Computed values

rhombohedral Ge₃N₈Si₃ (space group R3, no. 146), point defect Siᵢ⁰, 28-atom cell
functional: HSE06@PBE
calculated widest gap near the Fermi level: 2.267 eV
calculated gap between filled and empty levels: 2.267 eV

wurtzite MgTe (space group P63mc), under -0.75% of biaxial strain in the (0001) plane
functional: GGA-PBE
calculated widest gap near the Fermi level: 2.375 eV
calculated gap between filled and empty levels: 2.375 eV
experimental value: unstrained MgTe (β, wurtzite, P63mc): band gap = 3.49 eV (direct)

orthorhombic GeO₄Sn (space group Pmn2₁, no. 31), point defect Sn_Ge⁰, 24-atom cell
functional: HSE06@PBE
calculated widest gap near the Fermi level: 3.136 eV
calculated gap between filled and empty levels: 3.136 eV

rhombohedral GaO₄TlZn (space group R3m, no. 160)
functional: PBE+D4
calculated widest gap near the Fermi level: 0.308 eV
calculated gap between filled and empty levels: 0.308 eV

InGaAs2 (space group P3m1), neutral Ga-on-In antisite, 36-atom cell
functional: HSE
calculated widest gap near the Fermi level: 0.567 eV
calculated gap between filled and empty levels: 0.567 eV
experimental value: undoped Ga0.5In0.5As (alloy, F-43m): band gap = 0.81 eV

trigonal S₃SeSn₂ (space group P3m1, no. 156), point defect S_Se⁰ (site 1 of 2), 36-atom cell
functional: r²SCAN+rVV10
calculated widest gap near the Fermi level: 0.898 eV
calculated gap between filled and empty levels: 0.898 eV

orthorhombic GeN₄Si₂ (space group Imma, no. 74), point defect v_Si⁰ (6-fold site), 28-atom cell
functional: r²SCANh
calculated widest gap near the Fermi level: 2.778 eV
calculated gap between filled and empty levels: 2.778 eV

monoclinic AgP₂ (space group P2₁/c, no. 14), point defect Hᵢ⁰, 24-atom cell
functional: GGA-PBE
calculated widest gap near the Fermi level: 0.302 eV
calculated gap between filled and empty levels: 0.000 eV

monoclinic GeO₈Si₃ (space group P2/m, no. 10), point defect B_Si (site 1 of 2), 16.7% B
functional: rSCAN
calculated widest gap near the Fermi level: 3.792 eV
calculated gap between filled and empty levels: 0.000 eV

trigonal HfSSe (space group P3m1, no. 156), point defect v_S⁰, 27-atom cell
functional: PBE+D3(BJ)
calculated widest gap near the Fermi level: 0.879 eV
calculated gap between filled and empty levels: 0.000 eV

thortveitite-type In₂O₇Si₂
functional: PBE+D3
calculated widest gap near the Fermi level: 3.187 eV
calculated gap between filled and empty levels: 3.187 eV

tetragonal HfO₈Zr₃ (space group I4̄2m, no. 121), point defect Zrᵢ⁰, 24-atom cell
functional: HSEsol
calculated widest gap near the Fermi level: 2.419 eV
calculated gap between filled and empty levels: 1.123 eV

rhombohedral CdMgSSe (space group R3m, no. 160), point defect S_Se⁰, 28-atom cell
functional: PBE0@PBE
calculated widest gap near the Fermi level: 3.207 eV
calculated gap between filled and empty levels: 3.207 eV

triclinic GeN₈Si₃Zn₄ (space group P1, no. 1)
functional: r²SCAN
calculated widest gap near the Fermi level: 3.585 eV
calculated gap between filled and empty levels: 3.585 eV

spinel Cr₂Se₄Zn
functional: mBJ
calculated widest gap near the Fermi level: 0.883 eV
calculated gap between filled and empty levels: 0.883 eV
experimental value: band gap = 1.28 eV (cubic normal spinel, single crystal, 300 K, optical)

1T-GeI₂, point defect Ga_Ge, 1 in 9
functional: GGA-PBE
calculated widest gap near the Fermi level: 1.246 eV
calculated gap between filled and empty levels: 0.000 eV
experimental value: undoped GeI2 (P-3m1): band gap = 2.59 eV (optical measurement)

tetragonal BiCl₂F₂Na (space group P4mm, no. 99)
functional: GGA-PBE
calculated widest gap near the Fermi level: 2.723 eV
calculated gap between filled and empty levels: 2.723 eV

tetragonal BrHSr (space group P4/nmm, no. 129)
functional: HSE06+D3(BJ)
calculated widest gap near the Fermi level: 4.804 eV
calculated gap between filled and empty levels: 4.804 eV

triclinic Hg₃Se₂Te₂Zn (space group P1, no. 1)
functional: r²SCAN0+D4
calculated widest gap near the Fermi level: 1.017 eV
calculated gap between filled and empty levels: 1.017 eV

tetragonal Mg₃O₄Zn (space group P4̄2m, no. 111), point defect v_Zn⁰, under -1% of biaxial strain in the (001) plane, 32-atom cell
functional: GGA-PBE
calculated widest gap near the Fermi level: 2.631 eV
calculated gap between filled and empty levels: 0.000 eV

Al2SiO5 (space group Cmcm)
functional: LDA
calculated widest gap near the Fermi level: 5.567 eV
calculated gap between filled and empty levels: 5.567 eV
experimental value: Al2SiO5 (Pnma): band gap = 9.1 eV (single crystal, XPS valence edge plus core-level electron energy loss onset)

4H-SiC (space group P63mc), P substituting for Si (site 1 of 2), under +1% of biaxial strain in the (0001) plane, 1 in 16
functional: rSCAN
calculated widest gap near the Fermi level: 2.311 eV
calculated gap between filled and empty levels: 0.000 eV
experimental value: undoped SiC (4H, P63mc): band gap = 3.2 eV (indirect)

InGa3TeSe3 (space group P1)
functional: revTPSS
calculated widest gap near the Fermi level: 0.571 eV
calculated gap between filled and empty levels: 0.571 eV

sulvanite-type Cu₃Se₄Ta (space group P4̄3m, no. 215)
functional: GGA-PBE
calculated widest gap near the Fermi level: 1.606 eV
calculated gap between filled and empty levels: 1.606 eV
experimental value: band gap = 2.35 eV (sulvanite)

PbPTe3, sheet
functional: GGA-PBEsol
calculated widest gap near the Fermi level: 1.028 eV
calculated gap between filled and empty levels: 1.028 eV

tetragonal HfO₄Zr (space group P4̄m2, no. 115), point defect v_Zr⁰, 24-atom cell
functional: HSE06@PBE
calculated widest gap near the Fermi level: 3.246 eV
calculated gap between filled and empty levels: 1.573 eV
net spin moment of the cell: 4 μB
largest spin moment on one atom: 0.406 μB

trigonal Al₂InN₃ (space group P3m1, no. 156), point defect v_N⁰ (site 3 of 6), 48-atom cell
functional: AM05
calculated widest gap near the Fermi level: 1.087 eV
calculated gap between filled and empty levels: 0.000 eV

monoclinic Mg₅O₆Zn (space group C2/m, no. 12), point defect v_Mg⁰ (site 2 of 3), 36-atom cell
functional: PBEsol+D3(BJ)
calculated widest gap near the Fermi level: 3.409 eV
calculated gap between filled and empty levels: 0.000 eV

monoclinic Ge₂In₂O₇
functional: HSE06@PBE
calculated widest gap near the Fermi level: 3.398 eV
calculated gap between filled and empty levels: 3.398 eV
experimental value: band gap = 4.43 eV

Cu4InGa3O8 (space group P2/m)
functional: HSE
calculated widest gap near the Fermi level: 2.174 eV
calculated gap between filled and empty levels: 2.174 eV

Bi2Sb2Se3Te3 (space group Cm)
functional: PBE+D3(BJ)
calculated widest gap near the Fermi level: 0.253 eV
calculated gap between filled and empty levels: 0.253 eV

GeSiN2O (space group Cm)
functional: PBE0@PBE
calculated widest gap near the Fermi level: 5.748 eV
calculated gap between filled and empty levels: 5.748 eV